Calculated properties

PBE run on O3-NaCoO2 [R-3m] finished: volume = 10 Å³/atom
PBEsol run on Tl₃TaSe₄ [#217] finished: volume = 30 Å³/atom
r²SCAN run on Pr₂MgGe₂ [#127] finished: volume = 25 Å³/atom; vs lab value: volume 24.42 Å³/atom (diffraction)
r²SCAN run on LiCa10Al [I4/mmm] finished: volume = 38 Å³/atom
r2SCAN+rVV10 run on CsAg₃Tl₂P₂ [#166] finished: volume = 26 Å³/atom
HSE06 run on Li₂PbYbF₆ [#225] finished: volume = 11 Å³/atom
r2SCAN+U+rVV10 run on Tl₃MoCl₅ [#7] finished: volume = 28 Å³/atom
r2SCAN+rVV10 run on Nb₄O₅Cl₈ [#3] finished: volume = 22 Å³/atom
PBE run on BiVO₄ [#11] finished: volume = 16 Å³/atom; vs lab value: BiVO4 (Pbcn): volume 13.44 Å³/atom (diffraction)
r2SCAN+rVV10 run on Bi₂O₃ [#167] finished: volume = 16 Å³/atom; vs lab value: Bi2O3 (P-421c): volume 16.88 Å³/atom (diffraction)
r2SCAN+U run on Bi₂CoO₆ [#136] finished: volume = 13 Å³/atom
r²SCAN run on NiAs-type CoSb finished: volume = 17 Å³/atom; vs lab value: volume 16.79 Å³/atom (diffraction)